Benchmark for C10H8O2 (P21)

Volume
- calculated, r2SCAN+rVV10: 9.01 Å³/atom
- measured: 9.70 Å³/atom (200 K, diffraction)